1T-SnS₂, +1% biaxial strain in the (0001) plane
functional: GW (G₀W₀@PBE)
calculated direct band gap: 2.180 eV
lab value: unstrained SnS2 (P-3m1): smallest direct gap 2.88 eV (optical measurement)

zinc-blende AlP
functional: HSE06@PBE
calculated direct band gap: 4.157 eV
lab value: smallest direct gap 3.63 eV (zincblende, at zone centre, extrapolated to 0 K)